orthorhombic SnSi2Ge3 (C222_1) / PET-MAD-S 1.6 (machine-learned potential) / shear modulus (VRH average): 39.83 GPa / isotropic Young's modulus in the Voigt–Reuss–Hill (VRH) scheme: 99.82 GPa / maximum phonon frequency at Γ (simulation cell): 389.2 cm-1 / energy relative to the ordered C222 structure: -10.98 meV per atom / Poisson's ratio from the Hill-averaged bulk and shear moduli: 0.253 / Vickers hardness (empirical model): 6.015 GPa
rhombohedral Ta2Zr2C3Si (R3m) / PET-OMAD-S (machine-learned potential) / shear modulus (VRH average): 90.51 GPa / isotropic Young's modulus in the Voigt–Reuss–Hill (VRH) scheme: 235.8 GPa / single-crystal elastic constant C11: 338.8 GPa / single-crystal elastic constant C12: 115.1 GPa / single-crystal elastic constant C13: 144.2 GPa / single-crystal elastic constant C33: 308.4 GPa
tetragonal BaAl2ZrO6 (P4/mmm) / SevenNet-l3i5 (machine-learned potential) / shear modulus (VRH average): 105.8 GPa / isotropic Young's modulus in the Voigt–Reuss–Hill (VRH) scheme: 267.0 GPa / single-crystal elastic constant C11: 277.8 GPa / single-crystal elastic constant C12: 160.6 GPa / single-crystal elastic constant C13: 113.6 GPa / single-crystal elastic constant C33: 348.0 GPa
monoclinic TiMo7 (P2/m) / PET-OMAD-S (machine-learned potential) / shear modulus (VRH average): 82.73 GPa / isotropic Young's modulus in the Voigt–Reuss–Hill (VRH) scheme: 222.4 GPa / Poisson's ratio from the Hill-averaged bulk and shear moduli: 0.344 / polycrystalline longitudinal sound velocity: 5.970 km s⁻¹ / polycrystalline transverse sound velocity: 2.911 km s⁻¹ / Θ_D (elastic): 392.2 K
FeZn5Te6 (P3m1) / PET-OMat-S (machine-learned potential) / shear modulus (VRH average): 18.33 GPa / isotropic Young's modulus in the Voigt–Reuss–Hill (VRH) scheme: 47.96 GPa / single-crystal elastic constant C11: 67.40 GPa / single-crystal elastic constant C12: 32.43 GPa / single-crystal elastic constant C13: 22.57 GPa / single-crystal elastic constant C33: 85.41 GPa
cubic Sr4As3 (I-43d) / PET-OMat-S (machine-learned potential) / shear modulus (VRH average): 16.96 GPa / isotropic Young's modulus in the Voigt–Reuss–Hill (VRH) scheme: 43.62 GPa / single-crystal elastic constant C11: 71.18 GPa / single-crystal elastic constant C12: 15.43 GPa / single-crystal elastic constant C44: 12.01 GPa
monoclinic Al4As2NSb (Pm) / PET-OMat-S (machine-learned potential) / shear modulus (VRH average): 37.23 GPa / isotropic Young's modulus in the Voigt–Reuss–Hill (VRH) scheme: 94.90 GPa
tetragonal NbSnC2 (P-4m2) / MACE-MPA-0 (machine-learned potential) / shear modulus (VRH average): 32.49 GPa / isotropic Young's modulus in the Voigt–Reuss–Hill (VRH) scheme: 86.84 GPa / single-crystal elastic constant C11: 145.4 GPa / single-crystal elastic constant C12: 44.50 GPa / single-crystal elastic constant C13: 70.15 GPa / single-crystal elastic constant C33: 136.5 GPa
cubic Ag3Sn (Pm-3m) / PET-OMAD-S (machine-learned potential) / shear modulus (VRH average): 22.99 GPa / isotropic Young's modulus in the Voigt–Reuss–Hill (VRH) scheme: 64.45 GPa / single-crystal elastic constant C11: 131.4 GPa / single-crystal elastic constant C12: 98.08 GPa / single-crystal elastic constant C44: 28.50 GPa / Poisson's ratio from the Hill-averaged bulk and shear moduli: 0.402 [measured: Ag3Sn (Pmmn): Young's modulus 78.9 GPa (nanoindentation)]
Zr2V3N5 (R-3m) / MACE-MPA-0 (machine-learned potential) / shear modulus (VRH average): 104.5 GPa / isotropic Young's modulus in the Voigt–Reuss–Hill (VRH) scheme: 274.4 GPa / single-crystal elastic constant C11: 355.2 GPa / single-crystal elastic constant C12: 167.2 GPa / single-crystal elastic constant C13: 190.2 GPa / single-crystal elastic constant C33: 411.1 GPa
trigonal AuBiSn2 (P-3m1) / PET-MAD-S 1.6 (machine-learned potential) / shear modulus (VRH average): 18.21 GPa / isotropic Young's modulus in the Voigt–Reuss–Hill (VRH) scheme: 50.00 GPa / single-crystal elastic constant C11: 85.19 GPa / single-crystal elastic constant C12: 51.00 GPa / single-crystal elastic constant C13: 54.45 GPa / single-crystal elastic constant C33: 102.7 GPa
cubic indium nitride / DFT (PBE) / shear modulus (VRH average): 52.17 GPa / isotropic Young's modulus in the Voigt–Reuss–Hill (VRH) scheme: 136.8 GPa / total energy per atom referenced to the wurtzite (B4) structure: 9.61 meV per atom / Poisson's ratio from the Hill-averaged bulk and shear moduli: 0.311 / Vickers hardness (empirical model): 7.878 GPa / polycrystalline longitudinal sound velocity: 5.358 km s⁻¹ [measured: InN (P63mc): Vickers hardness 11.2 GPa]